Simulation summary

Within r²SCAN, Li6Zn3Ga2WS12(111) (No. 16) is found to have a γ_surf of 0.38 J/m^2. The (001) surface of ZrPdAu (Pnma) was studied in the study of adsorption in HSE06 (starting from r2SCAN's structures), where its HSE06 adsorption energy of H equals -0.59 eV, its E_ads of OH (HSE06) equals -1.07 eV and its HSE06 adsorption energy difference E_ads(H) − E_ads(OH) equals 0.48 eV. Within r2SCAN+rVV10, erbium niobium selenide (ErNb4Se8) (No. 187) is found to have an average volume per atom of 22.9 Å3/atom. Within r²SCAN, manganese tin boride (Mn6Sn2B) (No. 225) is found to have a maximum on-site magnetic moment of 3.27 Bohr magnetons, a saturation magnetic polarisation Js of 0.00 T, a magnitude of the spin polarisation P at the Fermi energy of 0.00 % and a FM stabilisation energy against the most favourable competing order of -20 meV per magnetic atom. Within r2SCAN+rVV10, Hf4Zr4TlSi8Sb4Te4 (No. 65) is found to have a modulus of elasticity in shear of 43 GPa and an elastic modulus of 106 GPa. LiAcMo6Se6S2 (P1) was studied in r2SCAN+rVV10, where its average volume per atom equals 20.2 Å3/atom. Sr4HfTiGe2O12 (No. 154) was studied in r²SCAN, where its mass per unit volume equals 6.36 g/cm^3, its energy relative to competing phases equals 38 meV/atom and its atomisation energy per atom equals 6.00 eV atom⁻¹. Within r²SCAN, a neutral O monovacancy in ordered Mg0.5Zn0.5O (No. 26) (O-rich) is found to have a formation energy of 5.14 eV. Within r²SCAN, calcite LuBO3(01-12) (No. 167) is found to have a γ_surf of 1.15 J/m^2. NiAu26HgTl14As4P24 (No. 6) was studied in r²SCAN, where its modulus of elasticity in shear equals 21 GPa and its elastic modulus equals 58 GPa. Within PBEsol ΔSCF, scaled to measurement, Gd3Si6N11 (No. 100) is found to have an estimated E_abs (Ce³⁺, lowest 4f→5d) of 2.34 eV. The (2-1-11) facet of molybdenum aluminum silicide (MoAlSi) (No. 153) was studied in r²SCAN, where its E_vac − EF equals 4.50 eV.